Calculated properties

Q: What does PBEsol+SOC give for As2 Cr3 O2 Sr2 in I-4m2 (at 12 GPa)?
A: The DOS within ~0.2 eV of E<sub>F</sub> is 0.324 states/eV per atom, the highest spin moment of any atom is 2.839 Bohr magnetons and the maximum absolute m<sub>orb</sub> over all atomic sites is 0.036 Bohr magnetons.
When As2 Cr3 O2 Sr2 (I4/mmm) at ambient pressure is measured, the ordered moment is 2.68 μB (for Cr, neutron powder diffraction).

Task: estimate the HSE06 result for As4 Ga2 Sr3 in C2/c.
Answer: calculated E<sub>gap</sub> 1.35 eV

Q: What does LDA give for Pd3Hg in I4/mmm (on the lattice of Pd3In)?
A: The DOS within ~0.2 eV of E<sub>F</sub> is 1.016 states/eV per atom and the mean Fermi velocity ⟨v<sub>F</sub>⟩ is 2.412 10⁵ m/s.

Q: What does PBEsol give for Cu1 Ge1 In1 S4 in I-4 (+3% biaxial strain in the (100) plane) (remark: doubtful)?
A: The average ε<sub>∞</sub> is 7.980 and the n<sub>avg</sub> (long-wavelength limit, mean over directions) is 2.825.

Q: What does HSE06 give for Mo1 O6 Ti1 V2 in R3 (-1.2% biaxial strain in the (11-20) plane) (remark: doubtful)?
A: The magnetic moment per atom is 0.20 μB per atom.

Q: What does PBEsol give for Cd2 Pb4 S3 Se3 in C2/m (+0.75% uniaxial strain along [010])?
A: The calculated E<sub>gap</sub> is 0.27 eV.

Q: What does rev-vdW-DF2 give for In1 La1 Se3 in P2<sub>1</sub>/m?
A: The direction-averaged hole mass m<sub>h</sub> (harmonic mean) is 0.764 m0.

Q: What does Stillinger-Weber (force field) give for S1 Se2 Te1 Zn4 in I-42m (-3% uniaxial strain along [001])?
A: The strain energy E<sub>s</sub> is 4.632 meV/atom and the uniaxial stress (tension positive) is -2.060 GPa.

Task: estimate the PBEsol result for At2 K1 Na1 Se6 in R3 (remark: doubtful).
Answer: average ε<sub>∞</sub> 7.928 and n<sub>avg</sub> (long-wavelength limit, mean over directions) 2.816

Task: estimate the HSE06+D3 result for In1 S3 Si1 in P-31m (-0.5% biaxial strain in the (0001) plane).
Answer: calculated minimum direct energy gap 3.059 eV, strain energy E<sub>s</sub> 0.603 meV/atom and average in-plane stress (tensile positive) -0.793 GPa

Task: estimate the PBEsol result for As2 Ga5 N2 Sb1 in R3m.
Answer: softest optical mode frequency at q = 0 (negative if unstable) 34.55 cm^-1

Q: What does GAM give for C6 Ti3 W1 Zr2 in P4/mmm?
A: The ΔE<sub>f</sub> is -0.04 eV atom⁻¹.

Task: estimate the PBEsol result for Cl4 Ge1 Na2 in Cmmm.
Answer: mean atomic volume 25.1 Å3/atom

Q: What does HSE06 give for CdRuPdIn in F-43m (on the lattice of MgRuPdIn) (remark: without LO-TO splitting)?
A: The highest phonon wavenumber at q = 0 (without LO–TO splitting) is 203 cm^-1.

Q: What does HSE06 give for Mg3BeSTe3 in R3m?
A: The m<sub>e</sub>* is 0.26 m0.

Task: estimate the WC result for Ru3AlNi2 in P3m1.
Answer: DOS within ~0.2 eV of E<sub>F</sub> 0.824 states/eV per atom

Q: What does r2SCAN+D3(BJ) give for Cs3 P1 S3 in R3m?
A: The average ε<sub>∞</sub> is 3.685, the n<sub>avg</sub> (long-wavelength limit, mean over directions) is 1.920 and the extraordinary minus ordinary refractive index is -0.078.

Q: What does PBEsol give for Ag1 Au1 in P-3m1?
A: The phonon resistivity ρ<sub>ph</sub> perpendicular to c at room temperature is 2.601 μΩ-cm, the phonon contribution to the c-axis resistivity at room temperature is 3.750 μΩ-cm, the λ<sub>e</sub>-ph is 0.194 and the electronic mean free path ℓ at room temperature is 31.77 nm.

Task: estimate the r²SCAN result for Al1 As2 Ga2 P1 in P3m1.
Answer: calculated minimum direct energy gap 1.542 eV

Q: What does vdW-DF3-opt2 give for ordered AlP<sub>0.5</sub>Sb<sub>0.5</sub> in Pmn2<sub>1</sub>?
A: The mean atomic volume is 24.8 Å3/atom.

Q: What does r²SCAN give for ordered Ge<sub>0.6</sub>Si<sub>0.4</sub> in R-3m (remark: without LO-TO splitting)?
A: The highest phonon wavenumber at q = 0 (without LO–TO splitting) is 473 cm^-1.

Task: estimate the r²SCAN result for zinc-blende AlP in F-43m (+3.6% uniaxial strain along [111]).
Answer: cell parameter a 5.521 Å, density 2.290 g/cm^3, average nearest-neighbor distance 2.380 Å, shortest center-to-vertex distance in the Al coordination polyhedron 2.380 Å, maximum first-shell bond length around aluminum 2.424 Å and mean strain normal to the load axis -0.675 %
As measured, unstrained AlP (F-43m) has a density of 2.42 g/cm³. As measured, unstrained AlP (cubic, F-43m) has a = 5.451 Å.

Q: What does PBEsol give for InSnCu4 in F-43m?
A: The bulk modulus B<sub>0</sub> is 114 GPa.

Q: What does r2SCAN+rVV10 give for NiC2N2SeS in Cm (+1.5% uniaxial strain along [010])?
A: The calculated E<sub>gap</sub> is 1.12 eV.